Calculated properties

Q: What does PBEsol give for the (001) surface of rutile VO2 [P42/mnm] (5.6 Å film)?
A: The electron work function is 4.81 eV.
Experiment gives VO2 (P21/c) a work function of 4.81 eV.

Q: What does r2SCAN+D3(BJ) give for a freestanding sheet of BiSbSe3 [R3m, #160] (1 layer thick)?
A: The E_form is -0.29 eV/atom.

Task: estimate the HSE06@PBE result for AlBN2 [Cm, #8].
Answer: computed E_gap 4.27 eV

Q: What does r2SCAN give for a sheet of Zr2Pt2SeS7 (remark: doubtful)?
A: The ionisation energy is 6.49 eV.

Q: What does r2SCAN give for ZnCd3MgTe5 [Cm, #8]?
A: The computed max. energy gap near E_F is 1.346 eV and the computed gap between the highest occupied and lowest unoccupied levels is 1.346 eV.

Q: What does PBEsol give for the (100) surface of Ga3AsSb2 [Imm2] (4.2 Å film)?
A: The electron affinity is 3.88 eV.

Q: What does PBE give for the (100) surface of anti-Ruddlesden-Popper Ca4P2O (thickness t = 4.5 Å)?
A: The ionisation energy is 3.09 eV.

Q: What does PBE give for the (11-20) surface of O3-CoNaO2 [R-3m, #166] (thickness t = 4.4 Å)?
A: The average distance from each atom to its closest neighbor is 1.981 Å, the film thickness t from the outermost nuclear positions is 3.552 Å and the shortest interatomic distance d_min is 1.813 Å.

Q: What does PBE give for AlGaF6 [R-3]?
A: The aggregate shear-wave velocity V_S is 3.706 km s⁻¹ and the θ_D from the mean sound velocity is 522.1 K.

Q: What does PBE give for hcp Tc?
A: The density of states within about 0.2 eV of the Fermi energy is 0.974 states/eV per atom and the Fermi velocity averaged over the Fermi surface is 5.189 10⁵ m/s.

Q: What does PBE give for Ge5Si3 [P3m1, #156]?
A: The length of lattice vector a is 3.986 Å and the c-axis lattice parameter is 13.09 Å.

Q: What does r2SCAN give for Cd4Se3Te [P4/mmm, #123]?
A: The length of lattice vector a is 4.103 Å and the c-axis lattice parameter is 11.60 Å.

Q: What does r2SCAN give for the (100) surface of MgBi2O6 [P42/mnm] (9.7 Å film)?
A: The γ_surf is 1.14 J m-2.

Q: What does r2SCAN give for the (100) surface of AlInP2 [P-4m2, #115] (thickness t = 14.0 Å)?
A: The ionisation energy is 5.54 eV.

Task: estimate the r2SCAN result for the (001) surface of AlAg [I41/amd, #141] (thickness t = 8.4 Å) (remark: doubtful).
Answer: density of states within about 0.2 eV of the Fermi energy 0.413 states/eV per atom

Task: estimate the PET-OMAD-S+D3(BJ) (machine-learned potential) result for the (111) surface of K2Te [Fm-3m] (9.5 Å film).
Answer: γ_surf 0.28 J m-2

Q: What does PBE+D3(BJ) give for Sb substituting for Se (next to 3 Mo) in MoVS2Se2 [P3m1] (1 in 8)?
A: The length of lattice vector a is 3.220 Å, the c-axis lattice parameter is 12.16 Å, the average bond length at the dopant site (3 nearest neighbors) is 2.773 Å and the volume change per atom is 0.127 %.

Q: What does LDA give for Al3P2As [P3m1] (remark: doubtful: it includes the strain energy of another functional's geometry)?
A: The E_form is -0.55 eV/atom.

Q: What does vdW-DF-C09 give for the (010) surface of VHfSi4 [Amm2, #38] (thickness t = 7.1 Å)?
A: The computed E_gap is 0.00 eV.

Task: estimate the HSE06@PBE result for a sheet of W2SSe3 [Pmc21] (2 layers) (remark: doubtful).
Answer: ionisation energy 5.50 eV

Task: estimate the PBEsol result for a Te-on-Cl substitution in rock-salt KCl [Fm-3m, #225] (1 of 16 replaced).
Answer: ΔE_sub 4.04 eV

Task: estimate the PBE result for a B-on-C substitution in Hf5C2N3 [C2/m, #12] (1 of 6 replaced).
Answer: density of states within about 0.4 eV of the Fermi energy 0.227 states/eV per atom

Q: What does r2SCAN give for In substituting for Pb in TlPbI3 [Cmcm] (1 in 6)?
A: The length of lattice vector a is 4.649 Å, the lattice parameter b is 15.18 Å, the c-axis lattice parameter is 11.86 Å, the average bond length at the dopant site (6 nearest neighbors) is 3.144 Å and the volume change per atom is -1.236 %.

Q: What does PET-MAD-S 1.6 (machine-learned potential) give for Na2AgSb [Cmcm]?
A: The average volume per atom is 26.1 Å3/atom.
Measurements on Na2AgSb (Cmcm) find a volume of 26.50 Å³/atom (diffraction).